{"compound": "Pd3Fe", "space_group": "P63/mmc", "method": "r²SCAN", "lattice constant a [Å]": 5.493, "lattice constant c [Å]": 4.405}
{"compound": "YAu2Al2", "space_group": "I4/mmm", "method": "r²SCAN", "lattice constant a [Å]": 4.120, "lattice constant c [Å]": 11.57}
{"compound": "GaZn2Pd4Mg", "space_group": "P4/mmm", "method": "r²SCAN", "lattice constant a [Å]": 4.073, "lattice constant c [Å]": 6.969}
{"compound": "Cu2ScYO4", "space_group": "P-3m1", "system": "hydrogen dopant on an oxygen site (site 2 of 2), 1 in every 16 substituted", "method": "r²SCAN", "lattice constant a [Å]": 3.414, "lattice constant c [Å]": 11.12, "mean distance from the doped site to its nearest neighbour [Å]": 1.504, "change in volume per atom [%]": -0.059}
{"compound": "CuLa4O7", "space_group": "C2/m", "system": "hafnium dopant on a lanthanum site (8-fold site), Hf doping level: 25%", "method": "r²SCAN", "lattice constant a [Å]": 12.14, "lattice constant b [Å]": 4.023, "lattice constant c [Å]": 9.951, "change in volume per atom [%]": 12.25}
{"compound": "Ag3CaSr", "space_group": "Cmcm", "system": "cadmium dopant on a calcium site, 1 in every 6 substituted", "method": "r²SCAN", "lattice constant a [Å]": 3.899, "lattice constant b [Å]": 28.01, "lattice constant c [Å]": 4.704, "mean distance from the doped site to its 7 nearest neighbours [Å]": 3.049, "change in volume per atom [%]": -3.991}
{"compound": "barium orthovanadate", "space_group": "R-3m", "method": "r²SCAN", "lattice constant a [Å]": 5.790, "lattice constant c [Å]": 21.34, "lab value": "a = 5.78, c = 21.34 Å (single crystal, 298 K)"}
{"compound": "Ta2BSe2", "system": "sheet", "method": "r²SCAN", "lattice constant a [Å]": 3.382, "height between the outermost atoms [Å]": 5.897}
{"compound": "famatinite Cu3SbS4", "method": "r²SCAN", "lattice constant a [Å]": 5.372, "lattice constant c [Å]": 10.74, "lab value": "a = 5.38 Å (X-ray powder photographs)"}
{"compound": "monoclinic CaGe2O5", "system": "platinum dopant on a calcium site, 1 in every 4 substituted", "method": "HSE", "lattice constant a [Å]": 6.435, "lattice constant b [Å]": 8.768, "lattice constant c [Å]": 6.997, "mean distance from the doped site to its 7 nearest neighbours [Å]": 2.421, "change in volume per atom [%]": -1.484}
{"compound": "Sc3Cu4Ge4", "space_group": "C2/m", "system": "Zr substituting for Sc (6-fold site), 1 in 9", "method": "r²SCAN", "lattice constant a [Å]": 7.641, "lattice constant b [Å]": 13.26, "lattice constant c [Å]": 4.007, "mean distance from the doped site to its 6 nearest neighbours [Å]": 2.846, "change in volume per atom [%]": -0.159}
{"compound": "In7GaSe5S3", "system": "Ge substituting for In (site 1 of 7) in a sheet, 1 in 14", "method": "r²SCAN", "lattice constant a [Å]": 3.952, "lattice constant b [Å]": 13.61, "height between the outermost atoms [Å]": 5.449, "mean distance from the doped site to its 4 nearest neighbours [Å]": 2.538, "change in area per atom [%]": -0.125}
{"compound": "GaZr4C2", "space_group": "Cmcm", "system": "tantalum dopant on a zirconium site (4-fold site), 1 in every 24 substituted", "method": "r²SCAN", "lattice constant a [Å]": 3.410, "lattice constant b [Å]": 11.31, "lattice constant c [Å]": 11.86, "mean distance from the doped site to its 4 nearest neighbours [Å]": 2.331, "change in volume per atom [%]": -0.930}
{"compound": "Al2AgPdLa", "space_group": "Cmme", "system": "zinc dopant on an aluminum site (5-fold site), 1 in every 12 substituted", "method": "r²SCAN", "lattice constant a [Å]": 6.276, "lattice constant b [Å]": 6.290, "lattice constant c [Å]": 10.42, "mean distance from the doped site to its 5 nearest neighbours [Å]": 2.571, "change in volume per atom [%]": -0.179}
{"compound": "Zn6CdO7", "space_group": "C2", "method": "HSE", "lattice constant a [Å]": 10.35, "lattice constant b [Å]": 4.646, "lattice constant c [Å]": 7.336, "β of the conventional cell [°]": 98.21}
{"compound": "boron carbide (B13C2)", "system": "indium dopant on a boron site (next to 2 C), 1 in every 26 substituted", "method": "r²SCAN", "lattice constant a [Å]": 5.641, "lattice constant c [Å]": 12.68, "mean distance from the doped site to its 2 nearest neighbours [Å]": 1.990, "change in volume per atom [%]": 4.601}
{"compound": "CsCl-type AlPd", "method": "r²SCAN", "lattice constant a [Å]": 3.052, "lab value": "a = 3.043 Å (CsCl type, high-temperature modification, X-ray diffraction)"}
{"compound": "Ga3Zn3V", "space_group": "R-3m", "system": "nickel dopant on a zinc site, 1 in every 12 substituted", "method": "r²SCAN", "lattice constant a [Å]": 5.262, "lattice constant c [Å]": 13.51, "mean distance from the doped site to its 10 nearest neighbours [Å]": 2.595, "change in volume per atom [%]": -0.722}
{"compound": "tritin octafluoride", "space_group": "P21/c", "method": "r²SCAN+rVV10", "lattice constant a [Å]": 5.045, "lattice constant b [Å]": 5.278, "lattice constant c [Å]": 13.37, "lab value": "a = 5.215, b = 5.321 Å (single crystal, single-crystal X-ray diffraction, on the paper's own axes)"}
{"compound": "Mn13Si3", "space_group": "Pm-3m", "system": "vanadium dopant on a manganese site (site 2 of 4), 1 in every 26 substituted", "method": "r²SCAN", "remark": "doubtful", "lattice constant a [Å]": 5.712, "mean distance from the doped site to its 8 nearest neighbours [Å]": 2.485, "change in volume per atom [%]": -0.074}
{"compound": "Al3Ga2N5", "space_group": "C2/m", "method": "HSE", "lattice constant a [Å]": 9.187, "lattice constant b [Å]": 4.103, "lattice constant c [Å]": 6.493, "density [g/cm³]": 5.571, "mean distance to the nearest neighbour [Å]": 2.026, "β of the conventional cell [°]": 135.0}
{"compound": "AlICl6", "space_group": "P21", "system": "Te substituting for I, 1 in 6", "method": "r²SCAN+D3(BJ)", "lattice constant a [Å]": 6.099, "lattice constant b [Å]": 10.91, "lattice constant c [Å]": 7.019, "mean distance from the doped site to its 2 nearest neighbours [Å]": 2.316, "change in volume per atom [%]": 0.046}
{"compound": "AlMoTiN", "space_group": "P63mc", "system": "vanadium dopant on a molybdenum site, 1 in every 8 substituted", "method": "r²SCAN", "lattice constant a [Å]": 2.963, "lattice constant c [Å]": 13.54, "mean distance from the doped site to its 3 nearest neighbours [Å]": 2.010, "change in volume per atom [%]": -0.518}
{"compound": "scheelite-type zirconium orthosilicate", "system": "cobalt dopant on a silicon site, 1 in every 4 substituted", "method": "HSE", "lattice constant a [Å]": 4.778, "lattice constant c [Å]": 10.49, "mean distance from the doped site to its 4 nearest neighbours [Å]": 1.781, "change in volume per atom [%]": 2.073}
{"compound": "Co3Se4O10Cl2", "space_group": "C2/m", "system": "iron dopant on a cobalt site (site 2 of 2), 1 in every 6 substituted", "method": "r²SCAN", "lattice constant a [Å]": 7.244, "lattice constant b [Å]": 13.98, "lattice constant c [Å]": 5.857, "mean distance from the doped site to its 4 nearest neighbours [Å]": 2.083, "change in volume per atom [%]": 0.149}
{"compound": "Ti2CoAl3", "space_group": "P63/mmc", "system": "Ru substituting for Co, 16.7% Ru", "method": "GGA-PBEsol", "lattice constant a [Å]": 5.071, "lattice constant c [Å]": 7.871, "mean distance from the doped site to its 6 nearest neighbours [Å]": 2.514, "change in volume per atom [%]": 0.864}
{"compound": "Ti2La3N6", "system": "thin film exposing the (101) face, ~8 Å thick, indexed on the ordered crystal's axes", "method": "GGA-PBEsol", "lattice constant a [Å]": 3.924, "lattice constant b [Å]": 20.62, "mean distance to the nearest neighbour [Å]": 2.082, "height between the outermost atoms [Å]": 7.155}
{"compound": "Al5Ni3Pt2", "space_group": "P4/mmm", "method": "r²SCAN", "lattice constant a [Å]": 2.950, "lattice constant c [Å]": 14.73, "density [g/cm³]": 9.086, "mean distance to the nearest neighbour [Å]": 2.523, "shortest distance between two atoms [Å]": 2.490}
{"compound": "PdCaF4", "space_group": "I4/mcm", "system": "bismuth dopant on a calcium site, 1 in every 4 substituted", "method": "r²SCAN", "lattice constant a [Å]": 5.546, "lattice constant c [Å]": 10.76, "mean distance from the doped site to its 8 nearest neighbours [Å]": 2.358, "change in volume per atom [%]": 2.831}
{"compound": "rhombohedral bismuth(III) telluride", "method": "r²SCAN+D3(BJ)", "lattice constant a [Å]": 4.393, "lattice constant c [Å]": 31.40, "lab value": "a = 4.383, c = 30.487 Å (tellurobismuthite, hexagonal axes)"}
{"compound": "SmNi2B2C", "space_group": "I4/mmm", "method": "GGA-PBEsol", "lattice constant a [Å]": 3.596, "lattice constant c [Å]": 10.06, "density [g/cm³]": 7.699, "mean distance to the nearest neighbour [Å]": 1.857, "shortest distance between two atoms [Å]": 1.486, "lab value": "a = 3.627 Å (298 K)"}
{"compound": "diarsenic trioxide", "space_group": "P21", "method": "HSE06+D3", "lattice constant a [Å]": 8.185, "lattice constant b [Å]": 4.590, "lattice constant c [Å]": 9.207, "density [g/cm³]": 3.862, "mean distance to the nearest neighbour [Å]": 1.784, "β of the conventional cell [°]": 100.4, "lab value": "As2O3 (arsenolite, Fd-3m): density 3.86 g/cm³ (298 K)"}